r2SCAN gives orthorhombic Mg4S2SeTe in Amm2 an atomic volume of 26.1 Å³/atom.

AM05 predicts that monoclinic Pb3SnTe4 in C2/m has an atomic volume of 33.1 Å³/atom.

r2SCAN predicts that triclinic scandium dioxide (ScO2) in P-1 has an atomic volume of 10.9 Å³/atom.

rSCAN gives tetragonal AgCuHgGeS4 in I-4 an atomic volume of 21.5 Å³/atom.

HSE06 predicts that SrSi2-type barium disilicide (+1.5% uniaxial strain parallel to [001]) has an atomic volume of 25.4 Å³/atom. In experiments on unstrained BaSi2 (P-3m1), the volume is 25.20 Å³/atom (diffraction).

r2SCAN gives tetragonal ZnTaN2 in I41/amd an atomic volume of 10.3 Å³/atom.

rev-vdW-DF2 predicts that tetragonal LuMgNO in P4/mmm (+2% isotropic strain within the (110) plane) has an atomic volume of 12.4 Å³/atom.

r2SCAN+rVV10 gives triclinic BaPbBr4 in P-1 an atomic volume of 38.1 Å³/atom.